Simulation summary

## Pb₄GeS₄Se (space group R3m)
r2SCAN meta-GGA results
energy of formation: -0.6 eV per atom

## BaSrHg₂P₂ (space group P-3m1)
GGA-PBEsol results
density of states within about 0.2 eV of the Fermi level: 0.537 states/eV per atom

## CuPt-ordered Ga₂PAs (space group R3m), at a pressure of 1.5 GPa
r2SCAN meta-GGA results
lattice constant a: 3.906 Å
lattice constant c: 19.14 Å
density: 4.834 g/cm³
mean distance to the nearest neighbour: 2.369 Å
shortest distance from As to its first shell of neighbours: 2.410 Å
longest distance from As to its first shell of neighbours: 2.436 Å

## BaCaRuInO6 (space group F-43m)
HSE06 hybrid DFT results
remark: not the ground state
net moment: 0.3 μB per atom

## BaZnPb₆ (space group P4/mmm)
GGA-PBEsol results
volume: 32 Å³ per atom

## cubic double perovskite Pb₂CoWO₆
HSE06 hybrid DFT results
calculated band gap: 0.0 eV

## Mg₂ZnO₃ (space group P-3m1)
MACE-MPA-0 (machine-learned potential) results
energy of formation: -2.4 eV per atom

## Hf₄N₃ (space group C2/m), -2% (001) biaxial strain
r2SCAN meta-GGA results
density of states within about 0.2 eV of the Fermi level: 0.340 states/eV per atom
energy relative to the unstrained cell: 14.46 meV/atom
mean in-plane stress, positive in tension: -9.017 GPa

## In₂Al₂NAs₃ (space group Pmm2)
HSE06 hybrid DFT results
remark: doubtful: it includes the strain energy of another functional's geometry
energy of formation: -0.4 eV per atom

## TiGeO4 (space group P-4m2), on the lattice of HfGeO4
r2SCAN meta-GGA results
remark: doubtful
hole mass (harmonic mean over directions): 1.275 m_e

## EuMg₂Ge₂ (space group I4/mmm)
r2SCAN meta-GGA results
energy of formation: -0.6 eV per atom

## PbN₃Br (space group P2₁/m)
r2SCANh results
calculated band gap: 3.8 eV

## Ti₃Pt₂NiSi₃ (space group P3m1), +2% strain applied along the [11-20] axis
HSE06 hybrid DFT results
calculated smallest direct gap: 1.795 eV

## Co4Pd5Ni (space group P2/m)
PET-OMat-S (machine-learned potential) results
bulk modulus: 155 GPa

## InB₃N₄ (space group Amm2), +0.75% (010) biaxial strain
TPSS results
remark: doubtful
mean electron mass: 0.31 electron masses

## Cs₂MnI₆ (space group Fm-3m)
SevenNet-l3i5 (machine-learned potential) results
lowest optical phonon at the zone centre (negative if imaginary): 20.42 cm⁻¹

## Ag₂CdGeSSe₃ (space group Aem2)
PET-OMAD-S (machine-learned potential) results
energy of formation: -0.3 eV per atom

## GaB₃N₄ (space group Imm2)
GFN1-xTB (tight binding) results
remark: doubtful: it relaxed to a cell whose proportions differ from the given one's by over 8%
calculated smallest direct gap: 1.671 eV

## Ti₂Fe₂RhPdAl₂ (space group P-4m2)
mBEEF results
density of states within about 0.2 eV of the Fermi level: 0.312 states/eV per atom
spin polarisation near the Fermi level: 86.95 %
largest spin moment on one atom: 1.043 μB

## C6H10Cl4N4Sn (space group P-1), at 1.5 GPa
HSE06+D3 results
lattice constant a: 7.036 Å
lattice constant b: 7.289 Å
lattice constant c: 6.973 Å
density: 2.118 g/cm³
mean distance to the nearest neighbour: 1.282 Å
mean distance from the Sn site to its 4 nearest neighbours: 2.697 Å

## CuRu₄Ni₃ (space group P2/m)
MACE-MPA-0 (machine-learned potential) results
energy of formation: 0.2 eV per atom

## AgCuIn₂Se₄ (space group I-42m)
MS2 results
remark: doubtful: it includes the strain energy of another functional's geometry
energy of formation: -0.4 eV per atom

## UAu₂ (space group P6/mmm)
PET-OMat-S (machine-learned potential) results
remark: not the ground state
volume: 21 Å³ per atom
expt.: volume 20.31 Å³/atom (diffraction)

## Sc₄Sb₂SiP (space group P-3m1)
GGA-PBEsol results
lowest optical phonon at the zone centre (negative if imaginary): 75.22 cm⁻¹